DFT results

Formula & Space group & Case & Method & Remark & Result & lab value \\
\hline
YLaO3 & P3m1 & pressurized to 10 GPa & vdW-DF-cx & - & theoretical min. direct gap 4.342 eV & - \\
HfSiS & P4/nmm & (001)-plane biaxial strain: +2%, cell clamped out of plane & GGA-PBEsol & - & strain energy per atom 14.01 meV/atom; mean biaxial stress (tension positive) 6.614 GPa & - \\
Ge2BiAsTe5 & P3m1 & P3m1 order with 20% unlike pairs & rev-vdW-DF2 & - & average volume per atom 29.3 Å³/atom & - \\
SnGe2 & C2/m & - & revPBE & - & DOS within ~0.2 eV of EF 0.037 states/eV per atom & - \\
zinc-blende HfC & - & +2.4% uniaxial deformation along [111], cell otherwise fixed & GGA-PBEsol & - & theoretical band gap 0.22 eV & - \\
PbBeSTe & R3m & - & PET-OMAD-S (machine-learned potential) & - & E_form -0.45 eV/atom & - \\
zinc-blende ZnS & F-43m & -0.5% (111) biaxial strain & MS2 & - & strain energy per atom 0.667 meV/atom; mean biaxial stress (tension positive) -0.801 GPa & - \\
Ni2Te3O8 & C2/c & - & PBE+U & - & total magnetic moment per atom 0.00 μB/atom & - \\
NbCrN2 & P3m1 & - & MACE-MPA-0 (machine-learned potential) & - & frequency of the lowest Γ-point optical mode (negative values denote imaginary frequencies) 123.7 cm-1 & - \\
ZrPbO3 & P4mm & -1.5% (001) biaxial strain & GGA-PBE & without LO-TO splitting & highest phonon wavenumber at q = 0 (without LO–TO splitting) 554 cm-1 & - \\
Cs2Se & P6_3/mmc & pressurized to 0.5 GPa & HSE06@PBE & - & theoretical band gap 2.82 eV & - \\
VY3O7 & C222_1 & - & PBE+U & - & lattice parameter along the a axis 7.524 Å; b lattice parameter 10.37 Å; unit-cell parameter c 7.312 Å & - \\
cubic TiSrO3 & - & uniaxial strain ε = +1% along [001] & GGA-PBE & - & average volume per atom 12.3 Å³/atom & unstrained TiSrO3 (Pm-3m): volume 11.91 Å³/atom (diffraction) \\
CdSb2TiS6 & R3 & - & SevenNet-l3i5 (machine-learned potential) & - & average volume per atom 24.0 Å³/atom & - \\
In2AlN3 & I-4m2 & - & MACE-MPA-0 (machine-learned potential) & - & G_Hill 60.96 GPa; E_VRH 159.2 GPa; elastic tensor component C11 233.1 GPa; elastic tensor component C12 53.77 GPa; elastic tensor component C13 115.9 GPa; elastic tensor component C33 196.8 GPa & - \\
Li6NBr3 & Fm-3m & at 4 GPa & SevenNet-0 (machine-learned potential) & - & frequency of the lowest Γ-point optical mode (negative values denote imaginary frequencies) -212.3 cm-1 & - \\
GeWO5 & Pmma & - & GGA-PBE & - & E_form -1.70 eV/atom & - \\
Rh2CdO4 & Fd-3m & - & r²SCAN & - & average volume per atom 12.2 Å³/atom & - \\
SnS2 & Fd-3m & - & r²SCAN & - & ε(0) 12.6 & SnS2 (P-3m1): static permittivity 6.2 (along c) \\
AlGa2GdO6 & Cm & - & MACE-MPA-0 (machine-learned potential) & - & E_form -2.60 eV/atom & - \\
MoNbO5 & Amm2 & -0.75% (001) biaxial strain & GGA-PBEsol & - & average volume per atom 13.3 Å³/atom & - \\
Sc5AlN6 & P31m & - & RPBE & - & orientationally averaged effective hole mass (harmonic average) 0.388 m₀ & - \\
shandite-type Pb2Pd3S2 & - & - & GGA-PBE & - & theoretical band gap 0.00 eV & - \\
zinc-blende BP & F-43m & uniaxial strain ε = +3% along [111] & HSE06@PBE & - & theoretical min. direct gap 3.742 eV & BP (F-43m): smallest direct gap 4.25 eV (film, photo- and electroreflectance) \\